Calculated properties

formula	space group	functional	remark	result	experimental value
orthorhombic Ge2 Ir1 Ni1	Pmn2$_1$	PET-OMat-S (machine-learned potential)	-	Hill-averaged shear modulus G$_H$ 63.27 GPa; E$_{Hill}$ 165.8 GPa; Poisson's ratio (Hill) 0.310; longitudinal sound speed in the polycrystalline material 4.584 km s⁻¹; aggregate shear-wave velocity V$_S$ 2.405 km s⁻¹; Debye temperature from elastic constants 324.5 K	-
Ga3AlO6	R3	PBEsol	-	Hill-averaged shear modulus G$_H$ 107.0 GPa; E$_{Hill}$ 277.1 GPa; second-order elastic constant C$_{11}$ 402.8 GPa; second-order elastic constant C$_{12}$ 172.9 GPa; second-order elastic constant C$_{13}$ 128.0 GPa; second-order elastic constant C$_{33}$ 369.6 GPa	-
cubic Cs1 I6 Rb1 Sn1	F$\bar{4}$3m	PBE	-	Hill-averaged shear modulus G$_H$ 3.43 GPa; E$_{Hill}$ 8.92 GPa; max. Γ phonon freq. (computed cell) 150.9 cm⁻¹; Poisson's ratio (Hill) 0.299	-
cubic C3 N1 Zr4	Pm$\bar{3}$m	PBEsol	-	Hill-averaged shear modulus G$_H$ 183.5 GPa; E$_{Hill}$ 440.9 GPa; enthalpy of mixing ΔH$_{mix}$ from the Fm$\bar{3}$m end members ZrN and ZrC -37.13 meV per atom; Poisson's ratio (Hill) 0.202; longitudinal sound speed in the polycrystalline material 8.438 km s⁻¹; aggregate shear-wave velocity V$_S$ 5.159 km s⁻¹	-
orthorhombic N3 Nb1 Ti2	Immm	MACE-MPA-0 (machine-learned potential)	-	Hill-averaged shear modulus G$_H$ 128.8 GPa; E$_{Hill}$ 332.9 GPa	-
orthorhombic ordered In$_{0.25}$Ga$_{0.75}$Sb$_{0.25}$As$_{0.75}$	Amm2	PBE	doubtful	Hill-averaged shear modulus G$_H$ 30.28 GPa; E$_{Hill}$ 76.19 GPa; Poisson's ratio (Hill) 0.258; Vickers hardness predicted by an empirical model 4.572 GPa; longitudinal sound speed in the polycrystalline material 4.236 km s⁻¹; aggregate shear-wave velocity V$_S$ 2.419 km s⁻¹	-
orthorhombic ordered V$_2$CoNiSi$_{0.5}$Ge$_{1.5}$	Fmm2	SevenNet-l3i5 (machine-learned potential)	-	Hill-averaged shear modulus G$_H$ 35.37 GPa; E$_{Hill}$ 100.5 GPa; max. Γ phonon freq. (computed cell) 366.5 cm⁻¹; enthalpy of mixing ΔH$_{mix}$ from the P$\bar{4}$m2 end members V$_2$CoNiSi$_2$ and V$_2$CoNiGe$_2$ 4.091 meV per atom; Poisson's ratio (Hill) 0.421; longitudinal sound speed in the polycrystalline material 6.187 km s⁻¹	-
rhombohedral ordered Al$_{0.5}$In$_{1.5}$O$_3$	R3	PBE	-	Hill-averaged shear modulus G$_H$ 72.31 GPa; E$_{Hill}$ 189.0 GPa; max. Γ phonon freq. (computed cell) 607.0 cm⁻¹; enthalpy of mixing ΔH$_{mix}$ from the R$\bar{3}$c end members In$_2$O$_3$ and Al$_2$O$_3$ 44.32 meV per atom; Poisson's ratio (Hill) 0.307; longitudinal sound speed in the polycrystalline material 6.328 km s⁻¹	-
trigonal C4 N4 Ta1 V3 Zr4	P3m1	SevenNet-l3i5 (machine-learned potential)	-	Hill-averaged shear modulus G$_H$ 87.18 GPa; E$_{Hill}$ 233.8 GPa; second-order elastic constant C$_{11}$ 349.3 GPa; second-order elastic constant C$_{12}$ 163.6 GPa; second-order elastic constant C$_{13}$ 166.3 GPa; second-order elastic constant C$_{33}$ 566.2 GPa	-
tetragonal As1 In3 P2	I$\bar{4}$m2	MACE-MPA-0 (machine-learned potential)	-	Hill-averaged shear modulus G$_H$ 26.14 GPa; E$_{Hill}$ 69.02 GPa; second-order elastic constant C$_{11}$ 105.0 GPa; second-order elastic constant C$_{12}$ 33.55 GPa; second-order elastic constant C$_{13}$ 52.77 GPa; second-order elastic constant C$_{33}$ 86.85 GPa	-
orthorhombic C1 Hf1 Ti1	Cmmm	MACE-MPA-0 (machine-learned potential)	-	Hill-averaged shear modulus G$_H$ 93.81 GPa; E$_{Hill}$ 240.2 GPa	-
rhombohedral In1 Mg4 Sb1	R$\bar{3}$m	MACE-MPA-0 (machine-learned potential)	-	Hill-averaged shear modulus G$_H$ 14.60 GPa; E$_{Hill}$ 38.97 GPa; second-order elastic constant C$_{11}$ 59.29 GPa; second-order elastic constant C$_{12}$ 29.58 GPa; second-order elastic constant C$_{13}$ 29.32 GPa; second-order elastic constant C$_{33}$ 58.48 GPa	-
monoclinic ordered Zn$_{0.875}$Cd$_{0.125}$S$_{0.5}$Se$_{0.375}$Te$_{0.125}$	Pm	PET-OMAD-S (machine-learned potential)	-	Hill-averaged shear modulus G$_H$ 26.47 GPa; E$_{Hill}$ 69.75 GPa; max. Γ phonon freq. (computed cell) 324.7 cm⁻¹; enthalpy of mixing ΔH$_{mix}$ from the Pm end members Cd$_8$S$_4$Se$_3$Te and Zn$_8$S$_4$Se$_3$Te 11.96 meV per atom	-
Zr2GeSi3N8	C2/m	MACE-MPA-0 (machine-learned potential)	-	Hill-averaged shear modulus G$_H$ 113.6 GPa; E$_{Hill}$ 291.3 GPa; max. Γ phonon freq. (computed cell) 814.7 cm⁻¹; Poisson's ratio (Hill) 0.282; longitudinal sound speed in the polycrystalline material 8.647 km s⁻¹; aggregate shear-wave velocity V$_S$ 4.761 km s⁻¹	-
YSc5N6	C2/m	PBE	-	Hill-averaged shear modulus G$_H$ 144.2 GPa; E$_{Hill}$ 344.8 GPa; Poisson's ratio (Hill) 0.195; longitudinal sound speed in the polycrystalline material 9.127 km s⁻¹; aggregate shear-wave velocity V$_S$ 5.617 km s⁻¹; Debye temperature from elastic constants 805.1 K	-
rock-salt lithium hydride	-	PBEsol+D3(BJ)	-	Hill-averaged shear modulus G$_H$ 52.15 GPa; E$_{Hill}$ 110.2 GPa; second-order elastic constant C$_{11}$ 110.1 GPa; second-order elastic constant C$_{12}$ 7.05 GPa; second-order elastic constant C$_{44}$ 52.57 GPa	shear modulus 35.9 GPa (polycrystal, 298 K, 6Li isotope, ultrasound), Young's modulus 76 GPa (polycrystal, 298 K, 7Li isotope, ultrasound), C11 67.2 GPa (single crystal, 298 K, 7Li isotope, adiabatic), C12 14.85 GPa (single crystal, 298 K, natural Li isotopes, adiabatic), C44 47.2 GPa (0 K, adiabatic, 7Li isotope)
MoSeTe	R3m	SevenNet-0+D3(BJ) (machine-learned potential)	-	Hill-averaged shear modulus G$_H$ 19.00 GPa; E$_{Hill}$ 50.92 GPa; second-order elastic constant C$_{11}$ 115.7 GPa; second-order elastic constant C$_{12}$ 67.77 GPa; second-order elastic constant C$_{13}$ 20.45 GPa; second-order elastic constant C$_{33}$ 66.99 GPa	-
monoclinic S1 Ta1 Te3 W1	Pm	MACE-MPA-0 (machine-learned potential)	-	Hill-averaged shear modulus G$_H$ 14.32 GPa; E$_{Hill}$ 35.85 GPa; max. Γ phonon freq. (computed cell) 262.1 cm⁻¹; Poisson's ratio (Hill) 0.252; longitudinal sound speed in the polycrystalline material 2.306 km s⁻¹; aggregate shear-wave velocity V$_S$ 1.328 km s⁻¹	-
monoclinic ordered AlP$_{0.5}$As$_{0.5}$	Cm	PET-OMat-S (machine-learned potential)	-	Hill-averaged shear modulus G$_H$ 42.69 GPa; E$_{Hill}$ 107.4 GPa; max. Γ phonon freq. (computed cell) 424.4 cm⁻¹; Poisson's ratio (Hill) 0.258; Vickers hardness predicted by an empirical model 6.445 GPa; longitudinal sound speed in the polycrystalline material 6.609 km s⁻¹	-
tetragonal Ni3 Pd1	P4/mmm	EAM (force field)	-	Hill-averaged shear modulus G$_H$ 60.68 GPa; E$_{Hill}$ 161.2 GPa; second-order elastic constant C$_{11}$ 259.7 GPa; second-order elastic constant C$_{12}$ 81.53 GPa; second-order elastic constant C$_{13}$ 134.3 GPa; second-order elastic constant C$_{33}$ 188.2 GPa	-
monoclinic ordered Sc$_{0.5}$In$_{0.125}$Ga$_{0.375}$N	P2/m	PBEsol	-	Hill-averaged shear modulus G$_H$ 128.8 GPa; E$_{Hill}$ 310.7 GPa; max. Γ phonon freq. (computed cell) 658.1 cm⁻¹	-
orthorhombic Al2 Cu2 Ni3 Rh1	Fmm2	PET-OMat-S (machine-learned potential)	-	Hill-averaged shear modulus G$_H$ 59.34 GPa; E$_{Hill}$ 159.0 GPa; max. Γ phonon freq. (computed cell) 408.2 cm⁻¹; enthalpy of mixing ΔH$_{mix}$ from the Pmm2 end members Ni$_2$CuAl and Rh$_2$CuAl 17.68 meV per atom; Poisson's ratio (Hill) 0.340; longitudinal sound speed in the polycrystalline material 5.587 km s⁻¹	-
trigonal C1 N1 Nb1 Ti1	P3m1	PET-OMat-S (machine-learned potential)	-	Hill-averaged shear modulus G$_H$ 108.7 GPa; E$_{Hill}$ 284.9 GPa; second-order elastic constant C$_{11}$ 444.8 GPa; second-order elastic constant C$_{12}$ 153.1 GPa; second-order elastic constant C$_{13}$ 106.2 GPa; second-order elastic constant C$_{33}$ 648.6 GPa	C1 N1 Nb1 Ti1 (alloy, Fm-3m): Young's modulus 460 GPa (sound velocity)
MnNiZn2	P4/mmm	PET-OMat-S (machine-learned potential)	-	Hill-averaged shear modulus G$_H$ 57.03 GPa; E$_{Hill}$ 147.2 GPa; second-order elastic constant C$_{11}$ 182.9 GPa; second-order elastic constant C$_{12}$ 71.88 GPa; second-order elastic constant C$_{13}$ 102.5 GPa; second-order elastic constant C$_{33}$ 135.5 GPa	-
orthorhombic As1 Bi1 Cd5 P2 Zn1	Amm2	PET-OMat-S (machine-learned potential)	-	Hill-averaged shear modulus G$_H$ 13.64 GPa; E$_{Hill}$ 35.98 GPa; max. Γ phonon freq. (computed cell) 378.1 cm⁻¹; Poisson's ratio (Hill) 0.319; longitudinal sound speed in the polycrystalline material 2.908 km s⁻¹; aggregate shear-wave velocity V$_S$ 1.500 km s⁻¹	-
monoclinic Hf1 Ti1 Y1 Zr1	Cm	PET-OMat-S (machine-learned potential)	-	Hill-averaged shear modulus G$_H$ 38.73 GPa; E$_{Hill}$ 98.10 GPa; max. Γ phonon freq. (computed cell) 202.4 cm⁻¹; enthalpy of mixing ΔH$_{mix}$ from the Pmm2 end members YHfZr$_2$ and YHfTi$_2$ 3.043 meV per atom	-
hexagonal aluminum nitride (AlN)	P$\bar{6}$m2	r²SCAN+rVV10	-	Hill-averaged shear modulus G$_H$ 53.94 GPa; E$_{Hill}$ 138.8 GPa; second-order elastic constant C$_{11}$ 438.0 GPa; second-order elastic constant C$_{12}$ 288.0 GPa; second-order elastic constant C$_{13}$ 32.08 GPa; second-order elastic constant C$_{33}$ 36.73 GPa	AlN (P63mc): shear modulus 126 GPa (ceramic, hot-pressed), Young's modulus 345 GPa (298 K)
zinc-blende mercuric telluride	-	PBE+D4	doubtful	Hill-averaged shear modulus G$_H$ 9.38 GPa; E$_{Hill}$ 26.09 GPa; second-order elastic constant C$_{11}$ 46.34 GPa; second-order elastic constant C$_{12}$ 36.87 GPa; second-order elastic constant C$_{44}$ 14.77 GPa; Poisson's ratio (Hill) 0.391	shear modulus 14.7 GPa, Young's modulus 39.4 GPa (290 K, Hill average from single-crystal stiffnesses), C11 54.8 GPa (zincblende, 290 K), C12 36.6 GPa (zinc blende, 300 K), C44 20.4 GPa (single crystal, 290 K), Poisson's ratio 0.35 (290 K, Hill average from single-crystal stiffnesses)
AgInBr4	P21/c	PET-OMat-S+D3(BJ) (machine-learned potential)	-	Hill-averaged shear modulus G$_H$ 8.54 GPa; E$_{Hill}$ 23.18 GPa; max. Γ phonon freq. (computed cell) 203.2 cm⁻¹; Poisson's ratio (Hill) 0.357; longitudinal sound speed in the polycrystalline material 2.715 km s⁻¹; aggregate shear-wave velocity V$_S$ 1.280 km s⁻¹	-
trigonal Ge3 Si2 Sn1	P3m1	SevenNet-l3i5 (machine-learned potential)	-	Hill-averaged shear modulus G$_H$ 28.45 GPa; E$_{Hill}$ 74.70 GPa; second-order elastic constant C$_{11}$ 107.1 GPa; second-order elastic constant C$_{12}$ 48.57 GPa; second-order elastic constant C$_{13}$ 44.06 GPa; second-order elastic constant C$_{33}$ 110.5 GPa	-
orthorhombic Mo1 O6 S3 W2	Cmmm	PET-OMAD-S (machine-learned potential)	-	Hill-averaged shear modulus G$_H$ 74.30 GPa; E$_{Hill}$ 186.3 GPa; max. Γ phonon freq. (computed cell) 895.6 cm⁻¹; Poisson's ratio (Hill) 0.254; longitudinal sound speed in the polycrystalline material 6.716 km s⁻¹; aggregate shear-wave velocity V$_S$ 3.857 km s⁻¹	-
GeSi13	R3m	GFN1-xTB (tight binding)	-	Hill-averaged shear modulus G$_H$ 45.78 GPa; E$_{Hill}$ 116.0 GPa; second-order elastic constant C$_{11}$ 151.2 GPa; second-order elastic constant C$_{12}$ 53.08 GPa	-